Computed values

Compound	Space group	System	experiment	Method	Remark	Result
CaCdVO4	Cm, #8	-	-	mTASK	-	net moment 0.1 μB/atom
Po3SeS5	P1, #1	-	-	PET-MAD-S 1.6+D3(BJ) (machine-learned potential)	-	volume 27 Å³/atom
W5Pt	Cmmm	-	-	DFT (PBEsol)	-	volume 16 Å³/atom
MgRhCu2	I-4m2, #119	-	-	rSCAN	-	density of states within about 0.2 eV of the Fermi level 0.432 states/eV per atom; mean Fermi velocity 5.438 10⁵ m/s
Au2CrO2	P-3m1, #164	-1% biaxial strain in the (0001) plane	-	r2SCAN meta-GGA	without LO-TO splitting	top optical phonon 581 cm-1
LaPdSi	P-6m2	-1.2% uniaxial strain along [1-100]	-	LDA (VWN)	-	density of states within about 0.2 eV of the Fermi level 0.766 states/eV per atom; mean Fermi velocity 3.756 10⁵ m/s
lead dibromide	P3m1, #156	-	-	rVV10	without LO-TO splitting	top optical phonon 141 cm-1
AgAlGeSe2S2	C2, #5	-	-	SCAN0	-	calculated band gap 3.8 eV
Zr3Nb2MoN6	P3m1, #156	-	-	DFT (PBEsol)	-	lowest optical phonon at the zone centre (negative if imaginary) 50.99 cm⁻¹; resistivity from phonons at 300 K (in the basal plane) 83.31 μΩ cm; resistivity from phonons at 300 K (along c) 188.1 μΩ cm; electron-phonon coupling constant λ 0.825; electrons' mean free path at 300 K 1.802 nm
hcp elemental cadmium	-	-	-	r2SCAN meta-GGA	doubtful: the k-mesh, or the interpolation on it, may be too coarse	density of states within about 0.2 eV of the Fermi level 0.204 states/eV per atom; mean Fermi velocity 15.02 10⁵ m/s
SnBeSe2	P63mc, #186	-	-	rVV10	without LO-TO splitting	top optical phonon 434 cm-1
SrRuTeO6	P312	-	-	MACE-MPA-0 (machine-learned potential)	-	lowest optical phonon at the zone centre (negative if imaginary) 110.5 cm⁻¹
CuRh2	P-3m1, #164	-	-	HSE06 hybrid DFT	-	calculated band gap 0.0 eV
W4V2CN	P-3m1, #164	-	-	HSE06 hybrid DFT	-	density of states within about 0.2 eV of the Fermi level 0.574 states/eV per atom
ScAgSe2	P-421m	-	-	r2SCAN meta-GGA	doubtful	mean electron mass 1.00 m_e
InVO4	I41/a	-	InVO4 (Cmcm): highest zone-centre phonon = 918 cm⁻¹ (Raman)	DFT-LDA	without LO-TO splitting	top optical phonon 831 cm-1
Hg7S4Te3	R3m, #160	-	-	PET-OMat-S (machine-learned potential)	-	shear modulus (Hill average) 14.02 GPa; Young's modulus (Hill average) 37.61 GPa; elastic constant C11 61.39 GPa; elastic constant C12 27.55 GPa; elastic constant C13 27.19 GPa; elastic constant C33 69.53 GPa
CaVSb2	R3m	-	-	MACE-MPA-0 (machine-learned potential)	doubtful: it relaxed to a cell whose proportions differ from the given one's by over 8%; without LO-TO splitting	top optical phonon 171 cm-1
Y3C2	C2/m, #12	-	-	HISS	-	density of states within about 0.4 eV of the Fermi level 0.221 states/eV per atom
GaB2P2Sb	P3m1, #156	at 20 GPa	-	DFT (PBEsol)	-	volume 14 Å³/atom
LiICl2	P63/mmc, #194	-	-	SCAN+rVV10	-	volume 26 Å³/atom
ScAl2N3	P-6m2	-	-	MACE-MPA-0 (machine-learned potential)	-	volume 11 Å³/atom
Sr3CaSO3	Amm2	-	-	HSE06 hybrid DFT	doubtful	mean electron mass 0.48 m_e
zinc-blende ZnTe	-	+3% shear strain between [001] and [110]	unstrained ZnTe (sphalerite, F-43m): static permittivity = 9.67	DFT (PBEsol)	doubtful	static permittivity 11